First-principles data

With GGA-PBEsol, we obtain for cubic Li2AgIn [F-43m, no. 216] a N(E) within ~0.2 eV of E_F of 0.319 states/eV per atom, an avg. Fermi velocity v_F of 10.42 10⁵ m/s, an arithmetic mean of the Voigt and Reuss shear moduli of 21.53 GPa, a modulus of elasticity (Hill average) of 56.62 GPa, an elastic modulus C11 of 61.34 GPa and an elastic modulus C12 of 45.79 GPa.
Calculations on tetragonal MnZn4Cd2 [I4/mmm, no. 139] with r2SCAN+rVV10 (remark: not the ground state) yield a N(E) within ~0.2 eV of E_F of 0.477 states/eV per atom, a spin polarization near the Fermi level of -30.84 % and a largest local magnetic moment (spin contribution) of 3.611 Bohr magnetons.
Calculations on trigonal CoPtRu2Si5 [P3m1, no. 156] (lattice parameters set to CoPtNi2Si5 values) with r2SCAN+rVV10 yield a N(E) within ~0.2 eV of E_F of 0.525 states/eV per atom.
With HSE, we obtain for hexagonal MnCoGe [P6_3/mmc, no. 194] (ε_[11-20] = -0.75%, uniaxial) a N(E) within ~0.2 eV of E_F of 0.288 states/eV per atom, a spin polarization near the Fermi level of -17.31 % and a largest local magnetic moment (spin contribution) of 3.960 Bohr magnetons. In experiments on MnCoGe (hexagonal Ni2In-type, P63/mmc), the ordered moment is 2.4 μB (for Mn, NMR).
Calculations on trigonal SrCaAu2Pb2 [P-3m1, no. 164] (lattice parameters set to SrCaAu2Sn2 values) with OFR2 yield a N(E) within ~0.2 eV of E_F of 0.307 states/eV per atom.
With r²SCAN, we obtain for tetragonal Hf3Fe2Cu [P4/mmm, no. 123] a N(E) within ~0.2 eV of E_F of 0.443 states/eV per atom.
With GGA-PBEsol, we obtain for Zr2NbMn2 [Immm] a N(E) within ~0.2 eV of E_F of 0.834 states/eV per atom, an arithmetic mean of the Voigt and Reuss shear moduli of 56.39 GPa, a modulus of elasticity (Hill average) of 151.7 GPa, a Hill-averaged Poisson ratio of 0.345, a v_L (polycrystal) of 5.583 km s⁻¹ and a shear sound speed (polycrystalline) of 2.717 km s⁻¹.
With HSEsol, we obtain for orthorhombic W2Ru5Ni [Amm2, no. 38] (+1% biaxial strain parallel to (001)) a N(E) within ~0.2 eV of E_F of 0.437 states/eV per atom.
With BEEF-vdW, we obtain for tetragonal Fe4Co3Mn [I4/mmm, no. 139] a N(E) within ~0.2 eV of E_F of 0.798 states/eV per atom, a spin polarization near the Fermi level of 28.20 % and a largest local magnetic moment (spin contribution) of 2.603 Bohr magnetons.
With WC, we obtain for tetragonal Au3Cu4Si [P4/mmm, no. 123] (under 9 GPa pressure) a N(E) within ~0.2 eV of E_F of 0.299 states/eV per atom.
Calculations on SrMg2Pd [Cmcm] (on the lattice of SrMg2Cu) with BEEF-vdW (remark: doubtful: the k-mesh, or the interpolation on it, may be too coarse) yield a N(E) within ~0.2 eV of E_F of 0.639 states/eV per atom.
Calculations on tetragonal Ti2WCr3 [P4/mmm, no. 123] with LDA yield a N(E) within ~0.2 eV of E_F of 1.430 states/eV per atom and a largest local magnetic moment (spin contribution) of 0.000 Bohr magnetons.
Calculations on hexagonal Zr2Te [P6_3/mmc, no. 194] with r²SCAN yield a N(E) within ~0.2 eV of E_F of 0.439 states/eV per atom, an arithmetic mean of the Voigt and Reuss shear moduli of 54.71 GPa, a modulus of elasticity (Hill average) of 138.0 GPa, an elastic modulus C11 of 139.5 GPa, an elastic modulus C12 of 56.79 GPa and an elastic modulus C13 of 70.22 GPa.
Calculations on BaPbAs [P21/m] with GGA-PBEsol (remark: doubtful: it relaxed to a cell whose proportions differ from the given one's by over 8%) yield a N(E) within ~0.2 eV of E_F of 0.627 states/eV per atom.
With GGA-PBEsol, we obtain for CsRb3Cu2Sn2 [Pm] (+1% biaxial strain in the (010) plane, other dimensions held) a N(E) within ~0.2 eV of E_F of 0.708 states/eV per atom, an elastic strain energy of 0.568 meV per atom and a mean biaxial stress (tension positive) of 0.297 GPa.
With LAK, we obtain for hcp Ni [P6_3/mmc, no. 194] (sheared by +2.25% between the [0001] and [1-100] axes) a N(E) within ~0.2 eV of E_F of 1.000 states/eV per atom, an avg. Fermi velocity v_F of 3.763 10⁵ m/s, a spin polarization near the Fermi level of -74.86 % and a largest local magnetic moment (spin contribution) of 0.777 Bohr magnetons. Measurements on unstrained Ni (Fm-3m) find an ordered moment of 0.6 μB (for Ni, reduced to saturation at 0 K).
With GGA-PBEsol, we obtain for orthorhombic CoPtNi3Al3 [Amm2, no. 38] (+1% biaxial strain parallel to (010)) a N(E) within ~0.2 eV of E_F of 0.640 states/eV per atom, an elastic strain energy of 2.662 meV per atom and a mean biaxial stress (tension positive) of 3.513 GPa.
With SCAN+rVV10, we obtain for tetragonal SiC [P-4m2, no. 115] a N(E) within ~0.2 eV of E_F of 0.225 states/eV per atom.
Calculations on Nb with GGA-PBEsol yield a N(E) within ~0.2 eV of E_F of 1.512 states/eV per atom and an avg. Fermi velocity v_F of 5.660 10⁵ m/s.
With GGA-PBEsol, we obtain for monoclinic NbTe2 [C2/m, no. 12] (biaxially strained by +4.5% in the (010) plane, cell otherwise fixed) a N(E) within ~0.2 eV of E_F of 0.425 states/eV per atom, an elastic strain energy of 26.44 meV per atom and a mean biaxial stress (tension positive) of 3.537 GPa.
Calculations on trigonal CoPt [P-3m1, no. 164] (lattice parameters set to CoNi values) with PBEsol+SOC yield a N(E) within ~0.2 eV of E_F of 0.662 states/eV per atom, a largest local magnetic moment (spin contribution) of 1.629 Bohr magnetons and a maximum magnitude of the site-projected orbital moment of 0.053 Bohr magnetons. When unstrained CoPt (CuAuI type, P4/mmm) is measured, the ordered moment is 1.6 μB (for Co, ordered).
With r²SCAN, we obtain for monoclinic Si5C2Sn3 [Cm, no. 8] a N(E) within ~0.2 eV of E_F of 0.180 states/eV per atom.
Calculations on orthorhombic V2WSi6 [C222, no. 21] (ε_[001] = -2%, uniaxial) with LDA yield a N(E) within ~0.2 eV of E_F of 0.409 states/eV per atom.
With rSCAN, we obtain for tetragonal Sc2TeSe [P4/mmm, no. 123] a N(E) within ~0.2 eV of E_F of 0.699 states/eV per atom and an avg. Fermi velocity v_F of 5.544 10⁵ m/s.